Simulation summary

According to GGA-PBE, cubic BAs (F-43m) (at 6 GPa) has a Voigt–Reuss–Hill shear modulus of 132.9 GPa, a VRH Young's modulus of 310.7 GPa, a stiffness matrix element C11 of 295.8 GPa, a stiffness matrix element C12 of 86.57 GPa and a stiffness matrix element C44 of 156.0 GPa. As measured, BAs (F-43m) at ambient pressure has a C12 of 76 GPa (single crystal, 295 K, picosecond interferometry). As measured, BAs (cubic, F-43m) at ambient pressure has a Young's modulus of 388 GPa (single crystal), a C11 of 285 GPa (single crystal, 298 K) and a C44 of 149 GPa (single crystal, 298 K). As measured, BAs (zincblende, F-43m) at ambient pressure has a shear modulus of 128 GPa (single crystal, averaged). According to PET-OMat-S (machine-learned potential), L12 LuAl3 (Pm-3m) has a cell volume per atom of 19 Å3/atom. At the PET-MAD-S 1.6 (machine-learned potential) level, Hf2TiN3 (P-3m1) shows a formation energy of -1.9 eV atom⁻¹. According to r²SCAN, Na2HgSe2 (I4/mmm) has an electron band mass of 0.30 m0. At the PET-OMAD-S (machine-learned potential) level, RuOsSi2 (P4/mmm) shows a bulk modulus B_0 of 266 GPa. At the GGA-PBEsol level, LaBi2O4Cl (P4/mmm) shows a theoretical energy band gap of 1.1 eV. When LaBi2O4Cl (P21/c) is measured, the band gap is 2.79 eV (powder, optical absorption edge). At the GGA-PBE level, ordered Hf0.5Ti0.5NiSn (P-4m2) (remark: doubtful: it includes the strain energy of another functional's geometry) shows a ΔE_mix vs. F-43m HfNiSn and F-43m TiNiSn of 10.23 meV atom⁻¹. According to DFT-LDA, hcp Hf (P6_3/mmc) (at 3 GPa) has a lowest optical-branch frequency at the BZ center (negative for an imaginary mode) of 73.84 cm^-1. According to RPBE, Li2CaSiO4 (I-42m) has a cell volume per atom of 11 Å3/atom. As measured, it has a volume of 10.33 Å³/atom (diffraction). According to HSE06@PBE, MgGeN2 (R-3m) ((0001) biaxial strain, ε = -1.5%) has a theoretical smallest direct gap of 4.312 eV. Experiment gives MgGeN2 (Pna21) a band gap of 4.28 eV (film, optical transmittance). According to HSE06@PBE, AlBNP (P3m1) ((0001) biaxial strain, ε = +0.8%) has a theoretical energy band gap of 2.1 eV. At the GGA-PBE level, B1 KBr shows a cell volume per atom of 38 Å3/atom. In the lab, KBr (Fm-3m) shows a volume of 35.69 Å³/atom (diffraction). According to GGA-PBEsol, WC-type WN (constrained to the WC lattice) has a mean nearest-neighbour distance of 2.193 angstrom and a ⟨d⟩ from the N site to its 6 NNs of 2.193 angstrom. According to GGA-PBEsol, ordered CuI0.25Cl0.75 (P-43m) (remark: doubtful) has a low-frequency dielectric constant of 9. At the rVV10 level, AuCu2In (P3m1) (remark: doubtful) shows a mean carrier speed at the Fermi energy of 8.628 10⁵ m/s. According to PBE0@PBE, MgCaO2 (R-3m) has a theoretical energy band gap of 6.9 eV. At the GGA-PBEsol level, TiSiO4 (I-4) (constrained to the GeSiO4 lattice) (remark: doubtful) shows a hole conductivity effective mass (directional harmonic mean) of 4.003 m0. At the GGA-PBEsol level, B2 CoAl (Pm-3m) shows a unit-cell edge length a of 2.820 angstrom, a volumetric mass density of 6.359 g/cm³ and a mean nearest-neighbour distance of 2.443 angstrom. As measured, it has a = 2.854 Å (β) and a density of 6.04 g/cm³. According to GGA-PBEsol, ScAlN2 (R-3m) (-2.4% biaxial strain in the (0001) plane) has a unit-cell edge length a of 2.957 angstrom, a c-axis lattice parameter of 14.81 angstrom, a volumetric mass density of 4.441 g/cm³, a mean nearest-neighbour distance of 2.079 angstrom, a minimum first-shell coordination distance d_min of N of 2.050 angstrom and a distance from nitrogen to the furthest atom in its first coordination sphere of 2.166 angstrom. According to GGA-PBEsol, ZB InP ((111) biaxial strain, ε = -1.5%) has a bulk modulus B_0 of 74 GPa. Experimentally, unstrained InP (F-43m) has a bulk modulus of 72.7 GPa. According to rev-vdW-DF2, rock-salt BaSe (Fm-3m) has a cell volume per atom of 37 Å3/atom. Measurements on it find a volume of 35.94 Å³/atom (diffraction). According to GGA-PBEsol, AlBAs2 (R3m) has a shear sound speed (polycrystalline) of 3.737 km/s and an elastic-constant Debye temperature T_D of 468.7 K. At the r²SCAN level, TiMo3 (P4/mmm) shows a lowest optical-branch frequency at the BZ center (negative for an imaginary mode) of 188.4 cm^-1, a phonon-limited basal-plane resistivity at 300 K of 7.923 μΩ cm, a phonon resistivity ρ_ph parallel to c at T = 300 K of 7.707 μΩ cm, a λ of 0.406 and an electron mean free path (EMFP) at 300 K of 9.168 nm. At the GGA-PBEsol level, B2NP (P3m1) shows a unit-cell edge length a of 2.876 angstrom, a c-axis lattice parameter of 4.853 angstrom, a volumetric mass density of 3.181 g/cm³, a mean nearest-neighbour distance of 1.689 angstrom, a minimum first-shell coordination distance d_min of P of 1.844 angstrom and a distance from phosphorus to the furthest atom in its first coordination sphere of 1.974 angstrom. At the GGA-PBE level, TiWAlC (P6_3mc) shows a density of electronic states g(E) within roughly 0.2 eV on either side of the Fermi level of 0.438 states/eV per atom. At the GGA-PBE level, AlB2-type ScB2 (P6/mmm) shows a ρλ perpendicular to the c-axis of 9.387 10⁻¹⁶ Ω m² and a ρ_0 × λ (∥ c) of 11.43 10⁻¹⁶ Ω m². At the GGA-PBEsol level, rock-salt TiN shows a density of electronic states g(E) within roughly 0.4 eV on either side of the Fermi level of 0.398 states/eV per atom, a Voigt–Reuss–Hill shear modulus of 187.8 GPa, a VRH Young's modulus of 466.0 GPa, a stiffness matrix element C11 of 606.5 GPa, a stiffness matrix element C12 of 146.6 GPa and a stiffness matrix element C44 of 163.9 GPa. When it is measured, the shear modulus is 192 GPa (cubic), the Young's modulus is 450 GPa (298 K), the C11 is 625 GPa (cubic), the C12 is 165 GPa (cubic) and the C44 is 163 GPa (cubic). According to GGA-PBEsol, AgNO3 (R-3c) has a lowest optical-branch frequency at the BZ center (negative for an imaginary mode) of 17.85 cm^-1. According to MEAM (force field), 3C-SiC has a cell volume per atom of 10 Å3/atom. In experiments on it, the volume is 10.35 Å³/atom (diffraction). At the PBE+D3 level, NaCl-type SrSe shows a theoretical smallest direct gap of 2.728 eV. When SrSe (Fm-3m) is measured, the smallest direct gap is 4.47 eV (NaCl structure, 2 K, at X). According to SCAN, WC-type TaC has a cell volume per atom of 11 Å3/atom. Experimentally, TaC (Fm-3m) has a volume of 11.04 Å³/atom (diffraction). At the GGA-PBE level, NiAs-type PdTe shows a formation energy of -0.3 eV atom⁻¹. Experiment gives it a formation enthalpy of -0.195 eV/atom (kotulskite, 298.15 K).